Formula  Space group  Case  Method  Remark  Result  experiment
BaRh12B6  R-3m  -  r2SCAN  -  formation energy -0.38 eV per atom  -
kesterite Ag2ZnSnTe4  -  -  HSE06  -  computed E_gap 0.88 eV  -
MgCrVO4  Imma  -  r2SCAN+U  -  net magnetization 0.14 μ_B/atom  -
CuC4H4O4·H2O  Pmn21  -  r2SCAN+rVV10  -  bulk modulus B0 22 GPa  -
SiSeS  Ima2  -  the RPA on formation and cohesion (on r2SCAN's orbitals)  -  RPA formation energy -0.63 eV per atom; cohesive energy in the random-phase approximation 3.82 eV per atom  -
PtCrSbO6  P42nm  -  r2SCAN+U  -  maximum local magnetic moment 2.41 μB; magnetic polarization J 0.00 T; energy change from FM to the most stable non-FM ordering -3 meV per magnetic atom  -
SrPd3P2(001) surface  C2/m  -  the study of adsorption in BEEF-vdW (on RPBE's structures)  -  BEEF-vdW ensemble uncertainty in the H adsorption energy 0.14 eV  -
NdTa2O6F  Imma  -  HSE06 under pressure (with r2SCAN's cells and pressures)  4f levels left out  HSE06 volume deformation potential of the minimum direct band gap -4.01 eV  -
Zr2N  P42/mnm  -  r2SCAN  -  bulk modulus B0 184 GPa  -
Rh2As  Fm-3m  -  the RPA on a second structure type (on r2SCAN's orbitals)  -  random phase approximation (RPA) energy difference, rutile type minus this structure 570 meV per atom; absolute RPA energy difference from the rutile structure 570 meV per atom  -
Cd2Si2As3P  C2  -  HSE06  -  average volume per atom 23.2 Å³/atom  -
YMgCo2Ni2  Imm2  -  r2SCAN  -  theoretical density 6.74 g/cm3; energy above the lowest-energy combination of other phases 29 meV per atom; E_coh per atom 4.29 eV per atom; DOS(EF) 0.43 per eV per atom  -
LiBeAs  P4/nmm  -  r2SCAN  -  net magnetization 0.00 μ_B/atom  -
PbLa2Br2  P-3m1  -  r2SCAN+rVV10  -  formation energy -1.61 eV per atom  -
CaZn2Sb2  P-3m1  -  HSEsol  -  computed smallest direct band-gap energy Eg,dir 0.44 eV; theoretical density 5.53 g/cm3; energy above the lowest-energy combination of other phases -51 meV per atom  band gap 0.26 eV (polycrystal, thermal gap from the Seebeck maximum)
infinite-layer SrCuO2(112) surface  P4/mmm  -  r2SCAN  -  surface energy σ 1.02 J/m2  -
CoPt3O6  Cmmm  -  r2SCAN+U  -  average volume per atom 11.2 Å³/atom  -
GaGeTe  R-3m  -  vdW-DF-cx  -  average volume per atom 27.6 Å³/atom  -
Ba3As2P  P-62m  -  HSE06  -  computed smallest direct band-gap energy Eg,dir 1.14 eV  -
Co2Mn3O8  Pmn21  transition: Curie  r2SCAN+U fit to orders  -  mean-field estimate of the Curie point from Jij fitted to spin-configuration energies 237 K; Curie-Weiss temperature from energy mapping -140 K; magnon band width W_mag (fit to spin configurations) 56 meV; spin stiffness D (fit to magnetic orderings) 74 meV Å²  -
Na2Mg3F8  C2/m  -  r2SCAN  -  formation energy -3.55 eV per atom  -
Fe3C  P6322  (11-21) surface  r2SCAN  -  surface energy σ 2.20 J/m2  -
Ag2B2Se3S(201) surface  C2  -  r2SCAN  -  surface energy σ 0.32 J/m2  -
Mg2Cr3O8  P63mc  -  r2SCAN  -  highest longitudinal piezoelectric stress constant 0.36 C/m2; highest longitudinal piezoelectric charge constant 3.0 pC/N; maximum shear-mode piezoelectric charge coefficient 5.9 pC/N; dh 0.6 pC/N; minimum principal piezoelectric strain coefficient for a field along the polar axis -1.2 pC/N; max. clamped-film piezoelectric constant e31,f 0.45 C/m2  -
AgFe2Mo3O12  P-1  -  r2SCAN+U  -  maximum local magnetic moment 4.01 μB; magnetic polarization J 0.00 T; energy change from FM to the most stable non-FM ordering -3 meV per magnetic atom  ordered moment 4.62 μB (triclinic, alpha-NaFe2(MoO4)3 type, for Fe, 5 K, neutron powder diffraction)
CaZnPb  P63/mmc  -  r2SCAN  -  theoretical density 6.62 g/cm3; energy above the lowest-energy combination of other phases 45 meV per atom; E_coh per atom 2.57 eV per atom; DOS(EF) 0.08 per eV per atom  -
Cu3GaS4  I-42m  -  r2SCAN  -  average volume per atom 17.9 Å³/atom  -
La3Si5  P-62c  -  r2SCAN  -  computed E_gap 0.00 eV  -
Sr2In7  P-3m1  -  r2SCAN  -  computed E_gap 0.00 eV  -
BeSnP2  I-42d  -  r2SCAN+rVV10  -  G 55 GPa; Young's modulus 135 GPa  -
Cu2InGaS4  I-4  light: lamp, lifetime: 1, gap: HSE06, bands: semilocal  a photovoltaic cell's simulation (drift-diffusion, with HSE06's gap and AMSET on r2SCAN's bands)  -  light-to-electricity conversion efficiency under the lamp 29.1 %; open-circuit photovoltage under lamp light 0.82 V; Jsc/Pin under the lamp 452 mA/W; J–V curve fill factor under lamp irradiation 78 %  -
Ba5B4TeO14  P4/mnc  -  HSE06  -  computed E_gap 4.66 eV  -